Simulation summary

crystal	space group	system	functional	result	experiment
Magnéli phase V₅O₉	-	on the r2SCAN+U structure	HSE06 hybrid DFT	calculated band gap 0.77 eV	band gap 0.2 eV
Cs₂In₂(Te₄O₁₀)(TeO₃)₂	P1̄, triclinic	-	r2SCAN meta-GGA	volume 18.4 Å³ per atom	volume 17.95 Å³/atom (298 K, diffraction)
cubic perovskite CsSnCl₃	-	-	r2SCAN meta-GGA	energy of formation -1.63 eV per atom	-
K3Ta2AsSe11	Cc	-	revPBE+D3	volume 26.3 Å³ per atom	volume 27.78 Å³/atom (diffraction)
ErSi₂	P6/mmm, hexagonal	-	DFT (PBE)	lattice constant a 4.090 Å; lattice constant c 3.875 Å	a = 3.79, c = 4.085 Å (AlB2 type)
Na₂In₂GeSe₆	Cc, monoclinic	-	optB88-vdW	calculated least direct gap 1.26 eV	band gap 2.47 eV (monoclinic)
Lu5Ge3	P63/mcm	-	revPBE+D3	energy of formation -0.86 eV per atom	formation enthalpy -745 kJ/mol (give or take 0.023, at 298 K)
Ca₃WO₆	P2₁/c, monoclinic	-	MS2	lattice constant a 5.526 Å; lattice constant b 5.812 Å; lattice constant c 9.698 Å; cell angle β 124.51 degrees	a = 5.54, b = 5.79 Å (powder XRD, on the paper's own axes)
Rb₂CuCl₄	Cmce, orthorhombic	-	HSEsol	isotropic shear modulus 8.88 GPa; isotropic Young's modulus 22.9 GPa; isotropic Poisson's ratio 0.290; elastic constant C11 42.7 GPa; elastic constant C12 11.1 GPa; elastic constant C13 11.1 GPa	-
Sm₂Mn₃Sb₄S₁₂	C2/m, monoclinic	-	DFT (PBE)	volume 22.2 Å³ per atom	volume 22.05 Å³/atom (293 K, diffraction)
zircon-type HoVO₄	-	-	vdW-DF3-opt2	isotropic shear modulus 53.2 GPa; isotropic Young's modulus 142 GPa; isotropic Poisson's ratio 0.335; elastic constant C11 263 GPa; elastic constant C12 52.1 GPa; elastic constant C13 88.8 GPa	C11 246.4 GPa
Pb₂NbO₂(SeO₃)₂Cl	P2₁, monoclinic	on the r2SCAN structure	B3LYP	calculated least direct gap 4.12 eV	-
SrB4O7	Pmn21	-	HSE06 hybrid DFT	lattice constant a 10.728 Å; lattice constant b 4.424 Å; lattice constant c 4.232 Å	a = 10.724, b = 4.447, c = 4.239 Å (diffraction, on the paper's own axes)
K₄Nb₂S₁₁	Pca2₁, orthorhombic	-	BLYP	energy of formation -0.98 eV per atom	-
KH₃Se₂O₆	Pbcn, orthorhombic	-	DFT (PBE)	calculated band gap 4.71 eV	optical gap 4.88 eV (single crystal, 293 K, optical absorption edge)
orthorhombic Ni₂Si	-	-	OFR2	volume 10.6 Å³ per atom	volume 10.92 Å³/atom (diffraction)
Zr₂InC MAX phase	-	-	BEEF-vdW	isotropic shear modulus 83.6 GPa; isotropic Young's modulus 203 GPa; isotropic Poisson's ratio 0.212; elastic constant C11 248 GPa; elastic constant C12 60.8 GPa; elastic constant C13 56.4 GPa	-
Cs₂W₃O₉(TeO₃)	P6₃, hexagonal	-	r²SCANh	calculated band gap 3.96 eV	-
ε-FeSi	P2₁3, cubic	-	revPBE	bulk modulus 210 GPa	bulk modulus 172 GPa (B20, powder, X-ray diffraction in multianvil apparatus)
hcp Er	-	-	revTPSS	volume 29.6 Å³ per atom	volume 30.64 Å³/atom (diffraction)
C15 LuFe₂	Fd3̄m, cubic	-	BEEF-vdW	lattice constant a 7.221 Å	a = 7.222 Å (C15 Cu2Mg type)
cubic CoSe₂	Pa3̄, cubic	-	r²SCAN+D3	lattice constant a 5.842 Å	a = 5.859 Å
phenakite-type Li₂BeF₄	-	-	HSE06+D3	volume 10.5 Å³ per atom	volume 10.82 Å³/atom (diffraction)
NiO	Fm-3m	on the r2SCAN+U structure	G0W0 from r²SCAN with spin-orbit coupling	calculated band gap 3.66 eV	band gap 4.3 eV (rocksalt (cubic))
rock-salt RbBr	Fm-3m	on the r2SCAN+rVV10 structure	G0W0 from HSE06	calculated band gap 7.64 eV	optical gap 6.6 eV (lowest absorption peak)
demicheleite-(Cl) (BiSCl)	-	-	optB86b-vdW	calculated least direct gap 1.88 eV	band gap 1.89 eV (SbSI type)
FeCr₂O₄	Fd3̄m, cubic	-	optB88-vdW	elastic constant C33 243 GPa; elastic constant C44 73.6 GPa; elastic constant C66 73.6 GPa	C44 116.7 GPa (chromite, single crystal, 298 K)
hcp Mg	P6₃/mmc, hexagonal	-	BLYP	isotropic shear modulus 14.2 GPa; isotropic Young's modulus 37.1 GPa; isotropic Poisson's ratio 0.303; elastic constant C11 51.9 GPa; elastic constant C12 22.1 GPa; elastic constant C13 21.5 GPa	shear modulus 16.6 GPa (300 K), Young's modulus 45 GPa (soft), Poisson's ratio 0.291 (A3, 298 K), C11 59.2 GPa (hexagonal, single crystal, 298 K, adiabatic), C12 25.7 GPa (hexagonal, single crystal, 298 K), C13 21.7 GPa (experimental value quoted from the AIP Handbook)
B2 TmCd	-	-	vdW-DF3-opt2	isotropic shear modulus 29.4 GPa; isotropic Young's modulus 76.9 GPa; isotropic Poisson's ratio 0.308; elastic constant C11 85.5 GPa; elastic constant C12 57.5 GPa; elastic constant C13 57.5 GPa	-
Cs2AgBiBr6	Fm-3m	-	DFT-LDA	bulk modulus 33 GPa	bulk modulus 27.3 GPa
gamma-CuCl	-	-	r2SCAN meta-GGA	lattice constant a 5.351 Å	a = 5.41 Å (cF8)
In₆S₇	P2₁/m, monoclinic	-	r2SCAN meta-GGA	energy of formation -0.71 eV per atom	-